| Formula | Symmetry | System | Method | Result | measured |
|---|---|---|---|---|---|
| Be₃As₂ | P1̄ | temperature: 300 | HSE06 hybrid DFT | lattice part of the thermal conductivity parallel to c at room temperature (Boltzmann transport theory, HSE06 hybrid DFT) 5.57 W/m-K | - |
| Ra₂TiSi₂O₈ | P4bm | temperature: 300 | HSE06 hybrid DFT | lattice part of the thermal conductivity parallel to c at room temperature (Boltzmann transport theory, HSE06 hybrid DFT) 0.99 W/m-K | - |
| HfZr₂Ta₂O₁₁ | C2 | temperature: 300 | HSE06 hybrid DFT | lattice part of the thermal conductivity parallel to c at room temperature (Boltzmann transport theory, HSE06 hybrid DFT) 2.59 W/m-K | - |
| K₂TaSbO₆ | Fm3̄m | temperature: 300 | HSE06 hybrid DFT | lattice part of the thermal conductivity parallel to c at room temperature (Boltzmann transport theory, HSE06 hybrid DFT) 18.68 W/m-K | - |
| pyrite-type SnO₂ | - | temperature: 300 | HSE06 hybrid DFT | lattice part of the thermal conductivity parallel to c at room temperature (Boltzmann transport theory, HSE06 hybrid DFT) 20.83 W/m-K; HSE06 gain in phonon thermal conductivity at room temperature on removing isotope scattering 3.5 % | SnO2 (P42/mnm): thermal conductivity 98 W/(m K) (along c, 300 K) |
| Pt2TiO6 | P42/mnm | temperature: 300 | HSE06 hybrid DFT | lattice part of the thermal conductivity parallel to c at room temperature (Boltzmann transport theory, HSE06 hybrid DFT) 40.56 W/m-K | - |
| IrBO3 | R-3c | temperature: 300 | HSE06 hybrid DFT | lattice part of the thermal conductivity parallel to c at room temperature (Boltzmann transport theory, HSE06 hybrid DFT) 77.71 W/m-K | - |
| gamma-LiBO₂ | - | temperature: 300 | HSE06 hybrid DFT | lattice part of the thermal conductivity parallel to c at room temperature (Boltzmann transport theory, HSE06 hybrid DFT) 38.33 W/m-K | - |
| MgS₂ | Pa3̄ | temperature: 300 | HSE06 hybrid DFT | lattice part of the thermal conductivity parallel to c at room temperature (Boltzmann transport theory, HSE06 hybrid DFT) 10.91 W/m-K | - |
| hexagonal InGaO3 | P63/mmc | temperature: 300 | HSE06 hybrid DFT | lattice part of the thermal conductivity parallel to c at room temperature (Boltzmann transport theory, HSE06 hybrid DFT) 19.76 W/m-K | - |
| YOBr | P4/nmm | temperature: 300 | HSE06+D3 | lattice part of the thermal conductivity parallel to c at room temperature (Boltzmann transport theory, HSE06 hybrid DFT) 1.43 W/m-K | - |
| TlPbAl3SiO8 | Pc | temperature: 300 | HSE06 hybrid DFT | lattice part of the thermal conductivity parallel to c at room temperature (Boltzmann transport theory, HSE06 hybrid DFT) 1.26 W/m-K | - |
| ZnSc2S4 | Fd-3m | temperature: 300 | HSE06 hybrid DFT | lattice part of the thermal conductivity parallel to c at room temperature (Boltzmann transport theory, HSE06 hybrid DFT) 9.04 W/m-K | - |
| Na₂PtO₂ | Immm | temperature: 300 | HSE06 hybrid DFT | lattice part of the thermal conductivity parallel to c at room temperature (Boltzmann transport theory, HSE06 hybrid DFT) 7.21 W/m-K | - |
| Ba₃SiTe₄Br₂ | Cmc2₁ | temperature: 300 | HSE06 hybrid DFT | lattice part of the thermal conductivity parallel to c at room temperature (Boltzmann transport theory, HSE06 hybrid DFT) 0.87 W/m-K | - |
| Si₃P₂ | C2/m | temperature: 300 | HSE06 hybrid DFT | lattice part of the thermal conductivity parallel to c at room temperature (Boltzmann transport theory, HSE06 hybrid DFT) 31.01 W/m-K | - |
| GeTe₂ | I4̄2d | temperature: 300 | HSE06 hybrid DFT | lattice part of the thermal conductivity parallel to c at room temperature (Boltzmann transport theory, HSE06 hybrid DFT) 1.64 W/m-K | - |
| CuBO₃ | Pnma | temperature: 300 | HSE06 hybrid DFT | lattice part of the thermal conductivity parallel to c at room temperature (Boltzmann transport theory, HSE06 hybrid DFT) 3.64 W/m-K | - |
| AgGaGe₂AsP₃ | P1 | temperature: 300, grain: 50 | HSE06 hybrid DFT | lattice part of the thermal conductivity parallel to c at room temperature (Boltzmann transport theory, HSE06 hybrid DFT) 14.25 W/m-K; κL/κL,bulk for a grain size of 50 nm (HSE06, 300 K) 27 % | - |
| B3 BeTe | - | temperature: 300 | HSE06 hybrid DFT | lattice part of the thermal conductivity parallel to c at room temperature (Boltzmann transport theory, HSE06 hybrid DFT) 87.28 W/m-K | - |
| Sc2TeSe2 | Immm | temperature: 300 | HSE06 hybrid DFT | lattice part of the thermal conductivity parallel to c at room temperature (Boltzmann transport theory, HSE06 hybrid DFT) 3.94 W/m-K | - |
| Al₂O₃ | R3m | temperature: 300, grain: 20 | HSE06 hybrid DFT | lattice part of the thermal conductivity parallel to c at room temperature (Boltzmann transport theory, HSE06 hybrid DFT) 17.39 W/m-K | Al2O3 (sapphire, R-3c): thermal conductivity 35 W/(m K) (single crystal, along c, 311 K, high vacuum apparatus) |
| AlAsO₄ | Cmmm | temperature: 300 | HSE06 hybrid DFT | lattice part of the thermal conductivity parallel to c at room temperature (Boltzmann transport theory, HSE06 hybrid DFT) 70.36 W/m-K | - |
| Mg2PN3 | Cmc21 | temperature: 300, grain: 20 | HSE06 hybrid DFT | lattice part of the thermal conductivity parallel to c at room temperature (Boltzmann transport theory, HSE06 hybrid DFT) 33.24 W/m-K | - |